Simulation summary

r2SCANh run on EuMoO4 (I41/a) finished: calculated energy band gap = 0.68 eV
GW (G0W0@HSE06) run on Bi1 Ge1 Te3 (R-3), start: HSE06 finished: calculated energy band gap = 0.71 eV
hybrid DFT (HSE06) run on chalcopyrite BeSnP2 finished: calculated energy band gap = 1.63 eV
PBE0 run on MnZr15O32 (manganese zirconium oxide) (P1) finished: calculated energy band gap = 3.74 eV
hybrid DFT (HSE06) run on Ca3Al2P4 (calcium aluminum phosphide) (C2/c) finished: calculated energy band gap = 1.90 eV
G0W0 with spin-orbit coupling run on BaLa2ZnS5 (I4/mcm) finished: calculated energy band gap = 2.63 eV
hybrid DFT (HSE06) run on As1 Ca1 K1 O4 (R-3) finished: calculated energy band gap = 5.81 eV
G0W0 with spin-orbit coupling run on N6 Si2 Sr5 (P2_12_12_1) finished: calculated energy band gap = 3.11 eV
hybrid DFT (HSE06) run on S1 Si8 Te7 (P-1) finished: calculated energy band gap = 0.47 eV
HSE06+D3 run on CdI2-type HfS2 finished: calculated energy band gap = 1.59 eV; vs experiment: band gap 2.06 eV (an indirect gap, at 20 K, by optical transmittance and thermoreflectance, on a single crystal)
G0W0 with spin-orbit coupling run on Sr8As5I (I-4) finished: calculated energy band gap = 2.39 eV
r2SCAN+rVV10 run on AuSiP (R3m) finished: calculated energy band gap = 1.06 eV
hybrid DFT (HSE06) run on Ge1 O5 Sc2 (C2/c) finished: calculated energy band gap = 6.11 eV
hybrid DFT (HSE06) run on Y12Sn5S28 (P1) finished: calculated energy band gap = 2.48 eV
hybrid DFT (HSE06) run on O13 Sc2 Te5 (P-1) finished: calculated energy band gap = 4.12 eV
HSE06 with spin-orbit coupling run on B3 O6 Sb1 (C2) finished: calculated energy band gap = 5.29 eV